Simulation summary

MgZn2Te3 (Cmc21) by TM => calculated widest gap near the Fermi level 1.718 eV, calculated gap between filled and empty levels 1.718 eV
Cs2CdS2 (Ibam), neutral S_i, supercell of 50 atoms by DD-r2SCANH => calculated widest gap near the Fermi level 4.300 eV, calculated gap between filled and empty levels 4.300 eV
Rb2TeO2F4 (I4/m), neutral Vac_F, supercell of 36 atoms by HISS => calculated widest gap near the Fermi level 3.144 eV, calculated gap between filled and empty levels 3.144 eV, net spin moment of the cell 1 μB, largest spin moment on one atom 0.310 μB
1T-PtS2, Zr_Pt, 1 out of 9 by PBE0 => calculated widest gap near the Fermi level 2.067 eV, calculated gap between filled and empty levels 2.067 eV; vs observed: undoped PtS2 (P-3m1): band gap = 0.7 eV (powder, quoted from Hulliger)
ordered Hg0.5Zn0.5O (I-42d) by M08-SO (remark: doubtful) => calculated widest gap near the Fermi level 2.433 eV, calculated gap between filled and empty levels 2.433 eV
LiAgGa2S4 (I-4) by HSE06 => calculated widest gap near the Fermi level 3.247 eV, calculated gap between filled and empty levels 3.247 eV
M'-GdTaO4, Bi_Ta, 1 out of 4 by HSE06 => calculated widest gap near the Fermi level 3.984 eV, calculated gap between filled and empty levels 3.984 eV, net spin moment of the cell 28 μB, largest spin moment on one atom 6.941 μB
ordered ZnS0.75Se0.25 (Cm) by HSE06 => calculated widest gap near the Fermi level 2.927 eV, calculated gap between filled and empty levels 2.927 eV
ordered ZnSe0.75Te0.25 (Pmm2) by MN12-SX => calculated widest gap near the Fermi level 2.080 eV, calculated gap between filled and empty levels 2.080 eV
BaNiO3 (P63mc), Rh substituting for Ni, 1 in 6 by r2SCAN (remark: doubtful) => calculated widest gap near the Fermi level 0.752 eV, calculated gap between filled and empty levels 0.363 eV
SbSeO, Te substituting for Sb in a sheet, 1 in 10 by HSE06 => calculated widest gap near the Fermi level 2.155 eV, calculated gap between filled and empty levels 0.000 eV
ordered AlP0.5Sb0.5 (Cm), As_Sb (site 1 of 3), 11.1% As substitution by GW (G0W0 from r2SCAN) => calculated widest gap near the Fermi level 1.521 eV, calculated gap between filled and empty levels 1.521 eV
Cs2CaCd2Te4 (P-1), Ba_Cs, 1 out of 8 by PBEsol => calculated widest gap near the Fermi level 1.309 eV, calculated gap between filled and empty levels 0.000 eV
chalcopyrite-type CuPN2, Ir_Cu, 1 out of 10 by HSE06 (remark: doubtful) => calculated widest gap near the Fermi level 1.767 eV
rutile GeO2 by DD-r2SCANH => calculated widest gap near the Fermi level 4.978 eV, calculated gap between filled and empty levels 4.978 eV; vs observed: band gap = 4.68 eV (rutile, 10 K, optical absorption)
Li4NbFe3O12 (P2), Ru_Fe (site 2 of 3), 1 out of 6 by HSE06 (remark: not the ground state; doubtful: the run may have ended in a false, metastable or unconverged electronic or spin state) => calculated widest gap near the Fermi level 1.018 eV, calculated gap between filled and empty levels 1.018 eV, net spin moment of the cell 16 μB, largest spin moment on one atom 2.791 μB
SrAl2S4 (Cccm) by CAM-B3LYP => calculated widest gap near the Fermi level 7.932 eV, calculated gap between filled and empty levels 7.932 eV
hexagonal YGaO3 (P6_3cm) by N12-SX => calculated widest gap near the Fermi level 5.010 eV, calculated gap between filled and empty levels 5.010 eV
K2YSbTe4 (P2/m) by DD-r2SCANH => calculated widest gap near the Fermi level 1.962 eV, calculated gap between filled and empty levels 1.962 eV
Ag13Al2Ga11O26 (P-1), close pair by PBE0 => calculated widest gap near the Fermi level 2.877 eV, calculated gap between filled and empty levels 2.877 eV
NbI5 (P2_1/c), Se_I (site 2 of 5), 1 out of 20 by rVV10 => calculated widest gap near the Fermi level 0.318 eV, calculated gap between filled and empty levels 0.000 eV; vs observed: undoped NbI5 (phase not stated): band gap = 1.0 eV
Sb2Se2Te (R-3m), Hf_Sb, 1 out of 14 by r2SCAN+rVV10 => calculated widest gap near the Fermi level 0.869 eV, calculated gap between filled and empty levels 0.000 eV
V8O19N (P1) by revTPSS => calculated widest gap near the Fermi level 1.103 eV, calculated gap between filled and empty levels 1.103 eV
ZrTi2N2O3 (C2/m) by r2SCAN+D3(BJ)-ATM => calculated widest gap near the Fermi level 2.201 eV, calculated gap between filled and empty levels 2.201 eV
Ga3AlN3P (R3m), C_N, 1 out of 12 by HISS (remark: doubtful) => calculated widest gap near the Fermi level 1.251 eV
chalcopyrite CdSnAs2, Mo_Sn, 1 out of 8 by HSE06 => calculated widest gap near the Fermi level 0.572 eV, calculated gap between filled and empty levels 0.572 eV, net spin moment of the cell 2 μB, largest spin moment on one atom 1.647 μB; vs observed: undoped CdSnAs2 (chalcopyrite, I-42d): band gap = 0.26 eV
zinc-blende InN by HSE12 => calculated widest gap near the Fermi level 0.873 eV, calculated gap between filled and empty levels 0.873 eV; vs observed: band gap = 0.61 eV (zincblende, direct)
tetragonal scheelite BiVO4, Mn_V, 1 out of 4 by TPSSh => calculated widest gap near the Fermi level 2.211 eV, calculated gap between filled and empty levels 2.211 eV, net spin moment of the cell 2 μB, largest spin moment on one atom 1.645 μB
Sr2Zn2P3 (P-1), As substituting for P (4-fold site), 1 in 12 by PBE0 => calculated widest gap near the Fermi level 1.447 eV, calculated gap between filled and empty levels 1.447 eV
HfSeTe, atomically thin sheet by HSE06 (remark: doubtful) => calculated widest gap near the Fermi level 0.517 eV, calculated gap between filled and empty levels 0.517 eV
AgAuAl2O4 (P-6m2), neutral Vac_Au, supercell of 32 atoms by HSE06 => calculated widest gap near the Fermi level 1.847 eV, calculated gap between filled and empty levels 0.000 eV
HfS2, Ti substituting for Hf in a sheet, 25% Ti by WC => calculated widest gap near the Fermi level 0.642 eV, calculated gap between filled and empty levels 0.642 eV